compound, symmetry, case, functional, remark, result, observed
TaNiSi2, Cmcm, on the lattice of ZrNiSi2, MACE-MPA-0 (machine-learned potential), -, G_Hill 18.12 GPa; isotropic Young's modulus in the Voigt–Reuss–Hill (VRH) scheme 51.54 GPa; ν (Hill average) 0.422; longitudinal acoustic velocity (polycrystalline average) 4.014 km/s; vt (polycrystal) 1.475 km/s; Debye temperature derived from elastic moduli 203.3 K, -
GaFe₂Ti, No. 123, -, PBEsol+DMFT, -, maximum PM-phase persistent d-shell moment 0.463 μ_B; maximum instantaneous local moment of a d shell 1.742 μ_B; quasiparticle mass renormalization 1.634, -
In₂CuCo₂, No. 139, -, PET-OMat-S (machine-learned potential), -, softest optical mode frequency at q = 0 (negative if unstable) 83.17 cm^-1, -
Ni₂Pd₅Fe₂Si, No. 123, -, PET-OMat-S (machine-learned potential), -, elastic stiffness coefficient c44 81.75 GPa; ν (Hill average) 0.339; longitudinal acoustic velocity (polycrystalline average) 4.887 km/s; vt (polycrystal) 2.410 km/s; Debye temperature derived from elastic moduli 337.1 K, -
Pt₆NiRu, No. 139, -, v2-sregTM, -, calculated Eg 0.00 eV, -
ZrNiGa, P-62m, -, r²SCAN, -, cell volume per atom 15.5 Å³/atom, -
C₃H₁₂GaN, No. 160, at 4 GPa, r²SCAN+D3(BJ), without LO-TO splitting, ω_max(Γ) 3153 cm^-1, -
SbAl₄PAs₄, No. 44, at 2 GPa, PBEsol, -, cell volume per atom 23.4 Å³/atom, -
GaPtTi₄, No. 97, +2.4% biaxial strain in the (110) plane, r²SCAN, -, lattice parameter a 6.225 angstrom; c lattice constant 5.230 angstrom; density ρ 7.490 g cm⁻³; average nearest-neighbour interatomic distance 2.665 angstrom; shortest bond length from Ti to its first coordination sphere 2.664 angstrom; longest Ti–neighbour distance in the first coordination sphere 2.728 angstrom, -
GaFe₅, No. 123, -, PET-OMat-S (machine-learned potential), -, G_Hill 58.13 GPa; isotropic Young's modulus in the Voigt–Reuss–Hill (VRH) scheme 150.6 GPa; elastic stiffness coefficient c11 147.3 GPa; elastic stiffness coefficient c12 100.0 GPa; elastic stiffness coefficient c13 108.0 GPa; elastic stiffness coefficient c33 189.1 GPa, -
Al₂Co₃Se₆, No. 146, -, HSE06, -, magnetic moment 0.82 μ_B/atom, -
PdMn₅, No. 38, -, v2-sregTM, -, DOS within ~0.2 eV of EF 1.268 states/eV per atom, -
Mg2Sn2PAs3, Amm2, -, MACE-MPA-0 (machine-learned potential), -, cell volume per atom 27.7 Å³/atom, -
MgAlInS2Te2, C2, -, PBEsol, -, cell volume per atom 28.3 Å³/atom, -
ZnCaPbS₃, No. 63, -, HLE16, -, calculated Eg 3.08 eV, -
Zn₂Ba₄PNAs₂, No. 6, -1.5% biaxial strain in the (001) plane, evGW0@PBEsol, -, calculated lowest direct bandgap 1.064 eV, -
Li2SrCrO4, I-42m, -, r²SCAN, doubtful, harmonic mean of the directional hole effective masses 5.331 m0, -
CuPt₇, No. 225, +2% uniaxial strain along [111], MEAM (force field), -, cell volume per atom 14.8 Å³/atom, unstrained CuPt7 (Fm-3m): volume 14.77 Å³/atom (diffraction)
TiRuBi₂O₆, No. 12, -, MACE-MPA-0 (machine-learned potential), -, cell volume per atom 13.0 Å³/atom, -
Sn₂Cd₂Ag₄SOTe₆, No. 8, -, MACE-MPA-0 (machine-learned potential), without LO-TO splitting, ω_max(Γ) 420 cm^-1, -
Ga₄Cu₂S₆IBr, No. 1, -, MN15, -, calculated Eg 4.11 eV, -
Al₆Cu, No. 12, at 15 GPa, PET-OMat-S (machine-learned potential), -, cell volume per atom 13.7 Å³/atom, -
Sn₄PbSe₅, No. 12, -, GAM, -, formation enthalpy -0.34 eV/atom, -
W3Zn3O8, R-3m, -, TM, -, DOS within ~0.4 eV of EF 0.286 states/eV per atom, -
Ti₂WHfSi₄, No. 25, -, HSE06, -, calculated Eg 0.00 eV, -
Zr₃Ba₄O₁₀, No. 139, -, rigid-ion Morse (force field), without LO-TO splitting, ω_max(Γ) 827 cm^-1, -
Sc₂PSe, No. 59, +0.75% biaxial strain in the (001) plane, r²SCAN, -, DOS within ~0.2 eV of EF 0.342 states/eV per atom; strain-induced change in total energy 1.408 meV/atom; average in-plane stress (σxx + σyy)/2 (tensile > 0) 1.474 GPa, -
NiPdSi, No. 129, on the lattice of PdNiGe, PBEsol, -, DOS within ~0.2 eV of EF 0.159 states/eV per atom, -
In2Ga2AlSb5, C2221, +0.5% biaxial strain in the (001) plane, PET-OMat-S (machine-learned potential), -, cell volume per atom 32.7 Å³/atom, -
VCu2Ge, I4/mmm, -, r²SCAN, -, lattice parameter a 3.585 angstrom; c lattice constant 8.047 angstrom; density ρ 8.048 g cm⁻³; average nearest-neighbour interatomic distance 2.535 angstrom; shortest bond length from Ge to its first coordination sphere 2.535 angstrom; longest Ge–neighbour distance in the first coordination sphere 2.695 angstrom, -
TaMoCN, P3m1, -1% biaxial strain in the (0001) plane, r²SCAN, -, cell volume per atom 10.6 Å³/atom, -
CrMnPt6, P4/mmm, +2% biaxial strain in the (110) plane, PBEsol, -, cell volume per atom 14.8 Å³/atom, -